Task: estimate the HSE06 hybrid DFT result for In$_{3}$HfF$_{7}$ in Cm, no. 8.
Answer: ε$_{∞}$ 3.27, index of refraction (n) 1.81, birefringence δ 0.170, below-bandgap Fresnel reflectance 0.083 and electronic polarizability volume 22.5 Å³ per formula unit

Task: estimate the r2SCAN meta-GGA result for Ca$_{2}$TiO(PO$_{4}$)$_{2}$ in Cc, no. 9.
Answer: ε$_{∞}$ 3.50, lattice contribution to the static dielectric constant 20.1, index of refraction (n) 1.87, birefringence δ 0.084, below-bandgap Fresnel reflectance 0.092 and electronic polarizability volume 17.3 Å³ per formula unit

Task: estimate the r²SCAN and HSE06 result for tetragonal lithium ruthenium fluoride Li₂RuF₆ in #136.
Answer: ε$_{∞}$ 2.45, lattice contribution to the static dielectric constant 4.05, index of refraction (n) 1.57, birefringence δ 0.037, below-bandgap Fresnel reflectance 0.049 and electronic polarizability volume 7.53 Å³ per formula unit

Task: estimate the HSE06 hybrid DFT result for BaZnSnF$_{6}$ in P3, no. 143.
Answer: ε$_{∞}$ 2.70, index of refraction (n) 1.64, birefringence δ 0.066, below-bandgap Fresnel reflectance 0.059 and electronic polarizability volume 11.6 Å³ per formula unit

Q: What does HSE06 hybrid DFT give for MgCdSe$_{2}$ in P3m1, no. 156?
A: The ε$_{∞}$ is 5.03, the index of refraction (n) is 2.24, the birefringence δ is 0.010, the below-bandgap Fresnel reflectance is 0.147 and the electronic polarizability volume is 14.9 Å³ per formula unit.

Task: estimate the r²SCAN and r²SCAN+rVV10 result for TaS$_{4}$ in C2/c, no. 15.
Answer: ε$_{∞}$ 7.27, lattice contribution to the static dielectric constant 0.45, index of refraction (n) 2.70, birefringence δ 0.968, below-bandgap Fresnel reflectance 0.211 and electronic polarizability volume 18.0 Å³ per formula unit

Q: What does HSE06 hybrid DFT give for Mg$_{2}$HfTiN$_{4}$ in P2/m, no. 10?
A: The ε$_{∞}$ is 7.78, the index of refraction (n) is 2.79, the birefringence δ is 0.493, the below-bandgap Fresnel reflectance is 0.223 and the electronic polarizability volume is 13.9 Å³ per formula unit.

Task: estimate the HSE06 hybrid DFT result for ZnGaAlS$_{4}$ in I$\bar{4}$, no. 82.
Answer: ε$_{∞}$ 4.93, index of refraction (n) 2.22, birefringence δ 0.023, below-bandgap Fresnel reflectance 0.144 and electronic polarizability volume 19.8 Å³ per formula unit

Task: estimate the HSE06 hybrid DFT result for norsethite BaMg(CO$_{3}$)$_{2}$ in R$\bar{3}$m, no. 166.
Answer: ε$_{∞}$ 2.64, index of refraction (n) 1.62, birefringence δ 0.172, below-bandgap Fresnel reflectance 0.057 and electronic polarizability volume 10.2 Å³ per formula unit
As measured, it has a refractive index of 1.694 (at 589 nm, in the basal plane, 298 K, immersion).

Q: What does HSE06 hybrid DFT give for Ba3Fe3TaSi2O14 in P321?
A: The ε$_{∞}$ is 3.53, the index of refraction (n) is 1.88, the birefringence δ is 0.074, the below-bandgap Fresnel reflectance is 0.093 and the electronic polarizability volume is 36.5 Å³ per formula unit.

Task: estimate the HSE06 hybrid DFT result for Ca$_{4}$TaN$_{4}$ in P$\bar{1}$, no. 2.
Answer: ε$_{∞}$ 6.69, index of refraction (n) 2.59, birefringence δ 0.235, below-bandgap Fresnel reflectance 0.196 and electronic polarizability volume 23.2 Å³ per formula unit

Q: What does r2SCAN meta-GGA give for Sr$_{2}$WO$_{5}$ in Pnma, no. 62 (remark: has imaginary modes)?
A: The ε$_{∞}$ is 4.09, the index of refraction (n) is 2.02, the birefringence δ is 0.071, the below-bandgap Fresnel reflectance is 0.114, the electronic polarizability volume is 13.3 Å³ per formula unit and the highest polar longitudinal optical phonon frequency is 874 cm-1.

Task: estimate the r²SCAN and r²SCAN+rVV10 result for InAlSb$_{2}$ in I$\bar{4}$2d, no. 122.
Answer: ε$_{∞}$ 12.0, lattice contribution to the static dielectric constant 1.75, index of refraction (n) 3.46, birefringence δ 0.030, below-bandgap Fresnel reflectance 0.305 and electronic polarizability volume 23.8 Å³ per formula unit

Task: estimate the HSE06 hybrid DFT result for Ba$_{2}$BiCoO$_{5}$ in Cmc2$_{1}$, no. 36.
Answer: ε$_{∞}$ 4.60, index of refraction (n) 2.14, birefringence δ 0.188, below-bandgap Fresnel reflectance 0.132 and electronic polarizability volume 20.4 Å³ per formula unit

Task: estimate the HSE06 hybrid DFT result for GeSi2As3 in C2/m.
Answer: ε$_{∞}$ 10.1, index of refraction (n) 3.17, birefringence δ 0.473, below-bandgap Fresnel reflectance 0.271 and electronic polarizability volume 24.9 Å³ per formula unit

Q: What does r²SCAN and r²SCAN+rVV10 give for BaB$_{2}$Se$_{4}$ in Cc, no. 9?
A: The ε$_{∞}$ is 5.40, the lattice contribution to the static dielectric constant is 4.49, the index of refraction (n) is 2.32, the birefringence δ is 0.163, the below-bandgap Fresnel reflectance is 0.158 and the electronic polarizability volume is 23.9 Å³ per formula unit.

Q: What does r2SCAN meta-GGA give for weberite-type La3TaO7 in Cmcm (remark: has imaginary modes)?
A: The ε$_{∞}$ is 4.42, the lattice contribution to the static dielectric constant is 59.3, the index of refraction (n) is 2.10, the birefringence δ is 0.015, the below-bandgap Fresnel reflectance is 0.126 and the electronic polarizability volume is 21.3 Å³ per formula unit.

Q: What does HSE06 hybrid DFT give for Rb3U3Ge2O13 in P-62c?
A: The ε$_{∞}$ is 3.53, the index of refraction (n) is 1.88, the birefringence δ is 0.070, the below-bandgap Fresnel reflectance is 0.093 and the electronic polarizability volume is 38.8 Å³ per formula unit.

Task: estimate the r²SCAN and HSE06 result for ErCu3O2(SeO3)2Cl in Pmmn.
Answer: ε$_{∞}$ 3.74, lattice contribution to the static dielectric constant 16.4, index of refraction (n) 1.93, birefringence δ 0.073, below-bandgap Fresnel reflectance 0.101 and electronic polarizability volume 23.4 Å³ per formula unit

Task: estimate the HSE06 hybrid DFT result for Ge$_{2}$P$_{2}$S$_{6}$ in Pc, no. 7.
Answer: ε$_{∞}$ 6.03, index of refraction (n) 2.46, birefringence δ 0.257, below-bandgap Fresnel reflectance 0.177 and electronic polarizability volume 34.1 Å³ per formula unit

Task: estimate the HSE06 hybrid DFT result for KInGe2O6 in C2/c.
Answer: ε$_{∞}$ 3.14, index of refraction (n) 1.77, birefringence δ 0.028, below-bandgap Fresnel reflectance 0.078 and electronic polarizability volume 13.3 Å³ per formula unit

Q: What does HSE06 hybrid DFT give for Pr3Sb5O12 in I-43m?
A: The ε$_{∞}$ is 4.30, the index of refraction (n) is 2.07, the birefringence δ is 0.000, the below-bandgap Fresnel reflectance is 0.122 and the electronic polarizability volume is 42.9 Å³ per formula unit.

Task: estimate the r2SCAN meta-GGA result for Cs$_{2}$Cd(SeO$_{3}$)$_{2}$ in R$\bar{3}$m, no. 166.
Answer: ε$_{∞}$ 3.15, lattice contribution to the static dielectric constant 4.57, index of refraction (n) 1.77, birefringence δ 0.138, below-bandgap Fresnel reflectance 0.078 and electronic polarizability volume 20.6 Å³ per formula unit

Task: estimate the r²SCAN+U and HSE06 result for Sr$_{3}$CaCoO$_{6}$ in R$\bar{3}$c, no. 167.
Answer: ε$_{∞}$ 4.34, lattice contribution to the static dielectric constant 9.14, index of refraction (n) 2.08, birefringence δ 0.053, below-bandgap Fresnel reflectance 0.124 and electronic polarizability volume 18.9 Å³ per formula unit

Q: What does HSE06 hybrid DFT give for NaVO(PO4) in Pnma?
A: The ε$_{∞}$ is 3.30, the index of refraction (n) is 1.82, the birefringence δ is 0.170, the below-bandgap Fresnel reflectance is 0.084 and the electronic polarizability volume is 9.42 Å³ per formula unit.

Task: estimate the HSE06 hybrid DFT result for SrAg$_{2}$Te$_{2}$ in P$\bar{3}$m1, no. 164.
Answer: ε$_{∞}$ 7.37, index of refraction (n) 2.71, birefringence δ 0.005, below-bandgap Fresnel reflectance 0.213 and electronic polarizability volume 23.4 Å³ per formula unit

Task: estimate the r2SCAN meta-GGA result for Cu$_{2}$MgO$_{4}$ in I4$_{1}$/a, no. 88.
Answer: ε$_{∞}$ 9.08, lattice contribution to the static dielectric constant 6.45, index of refraction (n) 3.01, birefringence δ 0.705, below-bandgap Fresnel reflectance 0.252 and electronic polarizability volume 11.7 Å³ per formula unit

Task: estimate the HSE06 hybrid DFT result for C$_{8}$H$_{4}$O$_{4}$Sn in C2, no. 5.
Answer: ε$_{∞}$ 3.25, index of refraction (n) 1.80, birefringence δ 0.221, below-bandgap Fresnel reflectance 0.082 and electronic polarizability volume 19.2 Å³ per formula unit

Task: estimate the r2SCAN meta-GGA result for In4Sn3O12 in P1.
Answer: ε$_{∞}$ 4.41, lattice contribution to the static dielectric constant 12.9, index of refraction (n) 2.10, birefringence δ 0.004, below-bandgap Fresnel reflectance 0.126 and electronic polarizability volume 29.4 Å³ per formula unit

Q: What does r2SCAN meta-GGA give for YbHCl in P4/nmm, no. 129?
A: The ε$_{∞}$ is 5.80, the lattice contribution to the static dielectric constant is 4.79, the index of refraction (n) is 2.41, the birefringence δ is 0.196, the below-bandgap Fresnel reflectance is 0.171 and the electronic polarizability volume is 7.12 Å³ per formula unit.

Q: What does r²SCAN and r²SCAN+rVV10 give for SiSeS in Ima2?
A: The ε$_{∞}$ is 4.28, the lattice contribution to the static dielectric constant is 1.18, the index of refraction (n) is 2.07, the birefringence δ is 0.389, the below-bandgap Fresnel reflectance is 0.121 and the electronic polarizability volume is 9.89 Å³ per formula unit.

Task: estimate the HSE06 hybrid DFT result for PrZr3F15 in R3m.
Answer: ε$_{∞}$ 2.33, index of refraction (n) 1.53, birefringence δ 0.001, below-bandgap Fresnel reflectance 0.043 and electronic polarizability volume 20.0 Å³ per formula unit